Calculated properties

crystal & space group & case & theory & remark & result & measured \\
\hline
InBN2 & P-4m2 & at 3 GPa & HSE06@PBE & - & calculated bandgap 2.0 eV & - \\
Heusler AlPd$_{2}$Zr & - & ε$_{biax}$ = +3% in the (001) plane & MACE-MPA-0 (machine-learned potential) & - & volume per atom 17 Å^3/atom & - \\
LiZrPtGa & F-43m & - & DFT-PBEsol & - & calculated E$_{g}$ (direct) 1.767 eV & - \\
cobalt monosilicide & Immm, orthorhombic & strained +1.12% in shear between [010] and [001] & DFT-PBEsol & without LO-TO splitting & maximum zone-center phonon frequency (no LO-TO splitting) 521 1/cm & unstrained CoSi (B20 cubic, P213): highest zone-centre phonon 423.4 cm⁻¹ (single crystal, 40 K, inelastic neutron scattering) \\